Computed values

rhombohedral CGaOY (R-3m, #166) by HSE06 => calculated band gap 1.64 eV
orthorhombic Ge3Y (Cmcm, #63) by r2SCAN (remark: without LO-TO splitting) => highest zone-center phonon 257 cm-1
trigonal HfIr2Sc2 (P-3m1, #164) by HSEsol => density of states within about 0.2 eV of the Fermi level 0.482 states/eV per atom
tetragonal Cl2Cs2I2Sn (I4/mmm, #139), biaxial ε∥ = +0.8%, (100) plane by HSE06 => lattice constant c 19.49 Å, density 3.784 g/cm³, mean distance to the nearest neighbour 3.205 Å, shortest distance from Sn to its first shell of neighbours 2.810 Å, longest distance from Sn to its first shell of neighbours 2.841 Å, strain normal to the (100) plane -0.311 % [measured: unstrained Cl2Cs2I2Sn (I4/mmm): a = 5.59, c = 18.898 Å]